1. Cs2Rb2AuIBr2 (space group Cmmm): WC mean electron effective mass 0.56 m_e
2. Ag2HgSiS2Se2 (space group Fmm2): DFT (LDA) calculated band gap 0.00 eV
3. inverse perovskite La3InO, under uniaxial strain of +1.5% in the [110] direction: SevenNet-l3i5 (machine-learned potential) lowest optical phonon at the zone centre (negative if imaginary) 27.57 cm⁻¹
4. CsAu2RhCl6 (space group R-3): DFT-r2SCAN density 4.608 g/cm³, mean distance to the nearest neighbour 2.486 Å, lattice constant a 6.747 Å, lattice constant c 23.11 Å, mean distance from the Au site to its 6 nearest neighbours 2.973 Å
5. Pb2Zn3CdO6 (space group C2): DFT-r2SCAN formation energy -1.27 eV/atom
6. BaCu3O4 (space group Cmmm), (010) plane strained biaxially by +1%: DFT-HSE06 (remark: doubtful) calculated band gap 2.65 eV
7. FeIr3 (space group P4/mmm), +2.25% biaxial strain in (001), no Poisson relaxation: BEEF-vdW net magnetic moment 0.00 μB/atom
8. LuHf2NbO8 (space group I-4): r²SCAN+rVV10 volume 11.3 Å³/atom
9. K5AuO2Te (space group P4/mmm): DFT-HSE06 calculated smallest direct gap 2.629 eV
10. Ba2InO3Br (space group P4/nmm), (001) plane strained biaxially by +1%: DFT-r2SCAN lowest optical phonon at the zone centre (negative if imaginary) 38.16 cm⁻¹, mean electronic relative permittivity 3.991, long-wavelength refractive index (mean over directions) 1.998
11. ZnTa2O6 (space group C2/m): DFT-r2SCAN volume 12.2 Å³/atom; vs measured: ZnTa2O6 (Pbcn): volume = 11.32 Å³/atom (diffraction)
12. TiFeCoGa (space group F-43m), same cell size and shape as TiFeCoAl: DFT-r2SCAN net magnetic moment 0.00 μB/atom
13. Zn2Ge2Bi3As (space group C2): DFT-HSE06 formation energy 0.04 eV/atom
14. Rb2AuH5 (space group I4mm): QSGW calculated band gap 4.37 eV
15. Li2MgGa (space group Fm-3m): vdW-DF-cx elastic constant C44 43.58 GPa, Poisson's ratio (Hill average) 0.224
16. HfNbCSn (space group P-6m2): r²SCAN+SOC density of states within about 0.2 eV of the Fermi level 0.557 states/eV per atom